Q: What does GFN1-xTB (tight binding) give for Nb3MoS5Se3 (space group P3m1) (remark: doubtful: it relaxed to a cell whose proportions differ from the given one's by over 8%)?
A: The softest optical mode frequency at q = 0 (negative if unstable) is -28.74 cm-1.

Task: estimate the HSE06 hybrid DFT result for CaLa₂Se₃ (space group P3̄m1, no. 164) (remark: without LO-TO splitting).
Answer: highest Γ-point phonon frequency 203 cm-1

Q: What does DFT (PBEsol) give for ScAuGe (space group P6₃mc, no. 186) ([112̄0] axis strained uniaxially by -0.5%)?
A: The atomic volume is 18 A^3/atom.
In experiments on unstrained ScAuGe (P63mc), the volume is 18.34 Å³/atom (diffraction).

Q: What does HSE06 hybrid DFT give for MgLiCuSnSe₄ (space group I4̄, no. 82)?
A: The directionally averaged hole effective mass (harmonic mean) is 0.458 m_e and the excess enthalpy over a mechanical mixture of I4̄ MgCu₂SnSe₄ and I4̄ MgLi₂SnSe₄ is 5.818 meV atom⁻¹.

Q: What does r2SCAN+D3(BJ) give for PtTe (space group R-3m)?
A: The electronic DOS in a window of about ±0.2 eV centered on the Fermi energy is 0.442 states/eV per atom and the Fermi-surface average of vF is 8.295 10⁵ m/s.

Task: estimate the HSEsol result for Sc2Sb (space group P4/nmm).
Answer: theoretical electronic band gap 0.0 eV

Task: estimate the r2SCAN meta-GGA result for IrPtNiSi₃ (space group R3m, no. 160).
Answer: atomic volume 15 A^3/atom

Task: estimate the HSE06 hybrid DFT result for AgNiO₂ (space group C2/m, no. 12).
Answer: electronic DOS in a window of about ±0.4 eV centered on the Fermi energy 0.417 states/eV per atom

Q: What does DFT (PBEsol) give for Ti₄Ru₄C₃N (space group I4mm, no. 107)?
A: The electronic DOS in a window of about ±0.4 eV centered on the Fermi energy is 0.527 states/eV per atom, the polycrystalline shear modulus in the Voigt-Reuss-Hill approximation is 171.1 GPa, the polycrystalline Young's modulus (Hill) is 426.0 GPa, the elastic modulus C11 is 573.7 GPa, the elastic modulus C12 is 78.18 GPa and the elastic modulus C13 is 171.2 GPa.

Task: estimate the r2SCAN meta-GGA result for half-Heusler TaRuSb ([001] axis strained uniaxially by +1.2%).
Answer: E_strain 1.699 meV atom⁻¹ and σ_uniaxial (tensile > 0) 2.357 GPa

Q: What does DFT (PBEsol) give for Zn5S4Te (space group I-4m2)?
A: The ΘD (elastic) is 314.6 K.

Task: estimate the HSE06 hybrid DFT result for MgCdZnS3 (space group R3m).
Answer: theoretical electronic band gap 2.9 eV

Task: estimate the MS-B86bl result for InSbO₃ (space group R3m, no. 160) (pressurized to 1.5 GPa).
Answer: theoretical electronic band gap 2.9 eV

Q: What does BEEF-vdW give for Al₂In₂PAsSb₂ (space group Cm, no. 8)?
A: The theoretical electronic band gap is 0.0 eV.

Q: What does DFT (PBEsol) give for LaPt₅ (space group P6/mmm, no. 191)?
A: The crystal density is 16.90 g/cc, the avg. NN distance rNN is 2.751 angstrom, the cell parameter a is 5.377 angstrom, the cell length c is 4.371 angstrom and the La-site bond length averaged over the 18 nearest neighbours is 3.345 angstrom.
Measurements on it find a = 5.39, c = 4.38 Å (quoted from Pearson's handbooks).

Q: What does r2SCAN meta-GGA give for monoclinic ZrO₂ (-3.6% strain along [010], no Poisson relaxation)?
A: The avg. NN distance rNN is 2.055 angstrom, the shortest Zr–X distance (X in the first shell) is 2.019 angstrom and the longest Zr bond length in the first coordination shell is 2.254 angstrom.

Q: What does DFT-LDA give for InAl₃N₂As₂ (space group P3m1, no. 156) (cell parameters taken from GaAl₃N₂As₂)?
A: The electronic DOS in a window of about ±0.2 eV centered on the Fermi energy is 0.102 states/eV per atom.

Q: What does HSE06+D3(BJ) give for YLu₂F₃Br₆ (space group C2/m, no. 12) ([001] axis strained uniaxially by -1%)?
A: The atomic volume is 27 A^3/atom.

Task: estimate the DFT (PBEsol) result for BaSrO4 (space group Pmmm) (1 + 1 superlattice).
Answer: static relative permittivity 12

Task: estimate the DFT (PBEsol) result for BeZn₃SeTe₃ (space group Amm2, no. 38).
Answer: ΘD (elastic) 257.2 K

Q: What does DFT (PBEsol) give for Pd₃In (space group Pm3̄m, no. 221)?
A: The atomic volume is 16 A^3/atom.

Task: estimate the r2SCAN+SOC result for D019 WIr₃.
Answer: atomic volume 14 A^3/atom
Measurements on it find a volume of 14.35 Å³/atom (diffraction).

Q: What does MACE-MPA-0 (machine-learned potential) give for SrMg₄O₅ (space group C2/m, no. 12)?
A: The atomic volume is 12 A^3/atom.

Q: What does PBEsol+DMFT give for Ta₂NiSi₂ (space group Immm, no. 71)?
A: The long-time d-shell moment in the paramagnet (maximum over sites) is 0.023 μ_B, the instantaneous d-shell moment (maximum over sites) is 0.972 μ_B and the QP mass enhancement is 1.038.